When Cs2NaSbO4 [I-4] (pressurized to 1.5 GPa) is calculated with r2SCAN, the volume is 20.8 Å³/atom. When CuIn2AsSe2 [I-4m2] is calculated with HSE06, the volume is 25.9 Å³/atom. When ordered CdSi0.5Ge0.5O3 [R-3] (R-3 site ordering, fraction of unlike pairs = 100%) is calculated with r2SCAN, the volume is 10.9 Å³/atom. When ZrMo3Se6Te2 [P3m1] is calculated with r2SCAN+rVV10, the volume is 22.8 Å³/atom. When PtSSe [P3m1] (pressurized to 3 GPa) is calculated with r2SCAN+D3(BJ), the volume is 18.3 Å³/atom. When IAtCl2 [P-1] (pressurized to 1.5 GPa) is calculated with HSE06+D3, the volume is 32.9 Å³/atom. We ran r2SCAN on CdHfF6 [R-3] (remark: doubtful: it relaxed to a cell whose proportions differ from the given one's by over 8%) and found that its volume is 15.9 Å³/atom. We ran PBEsol on Al5N3As2 [I4/mmm] and found that its volume is 13.0 Å³/atom. Measurements on C34H42N6NiS4 (P-1) at ambient pressure find a volume of 10.96 Å³/atom (296 K, diffraction). We ran r2SCAN+D3(BJ) on C34H42N6NiS4 [P-1] (at 0.5 GPa) and found that its volume is 9.6 Å³/atom. When KPbF3 [Pm-3m] is calculated with SevenNet-l3i5 (machine-learned potential), the volume is 22.7 Å³/atom. In the lab, TaNi2 (I4/mmm) shows a volume of 13.11 Å³/atom (diffraction). We ran SevenNet-l3i5 (machine-learned potential) on TaNi2 [Fd-3m] and found that its volume is 12.9 Å³/atom. When AgGaS2 (I-42d) is measured, the volume is 21.15 Å³/atom (diffraction). We ran PBEsol on chalcopyrite AgGaS2 [I-42d] and found that its volume is 20.9 Å³/atom. When Na2CdSTe [P3m1] is calculated with r2SCAN, the volume is 26.3 Å³/atom. When AuCuO2 [R-3m] is calculated with PBEsol, the volume is 14.0 Å³/atom. When ordered GaP0.375Sb0.625 [P3m1] is calculated with r2SCAN, the volume is 25.5 Å³/atom. When LaAgS [P4/nmm] is calculated with r2SCAN, the volume is 27.7 Å³/atom. We ran SevenNet-l3i5 (machine-learned potential) on Pt3Au3NiSn [Amm2] and found that its volume is 16.7 Å³/atom. We ran MACE-MPA-0 (machine-learned potential) on YGeNO2 [I2_12_12_1] and found that its volume is 11.4 Å³/atom. We ran PBEsol on BaZnMnO4 [Fmm2] (remark: doubtful: it relaxed to a cell whose proportions differ from the given one's by over 8%) and found that its volume is 13.2 Å³/atom. We ran GFN1-xTB (tight binding) on In7P5Sb2 [R3m] and found that its volume is 28.5 Å³/atom. When double perovskite La2CoPtO6 (without spin polarization) is calculated with PBEsol, the volume is 12.0 Å³/atom. When CaMnAsH [P4/nmm] (pressurized to 15 GPa) is calculated with PET-OMat-S (machine-learned potential), the volume is 12.9 Å³/atom. When ordered Sc0.6In0.2Al0.2N [R3m] is calculated with revTPSS, the volume is 11.2 Å³/atom. We ran r2SCAN on InZnVF6 [P312] (spins alternating (10-11) planes) and found that its volume is 16.1 Å³/atom. We ran r2SCAN+rVV10 on V3Al [Cmcm] and found that its volume is 13.6 Å³/atom. When Pb2HfSe4 [I4/mmm] is calculated with r2SCAN, the volume is 28.9 Å³/atom. We ran r2SCAN+D3(BJ) on Ca2USb2O10 [C2/m] and found that its volume is 13.7 Å³/atom. We ran WC on ScAgCd2 [Fm-3m] and found that its volume is 19.1 Å³/atom. We ran PET-OMat-S (machine-learned potential) on Ag2CdSnTe4 [I-42m] and found that its volume is 34.9 Å³/atom. We ran HSE06 on CaMg2As2O8 [R-3] and found that its volume is 11.8 Å³/atom. When V6Ru7 [R-3m] is calculated with PBEsol, the volume is 13.1 Å³/atom. We ran r2SCAN on Ti4O5 [I4/m] and found that its volume is 10.0 Å³/atom.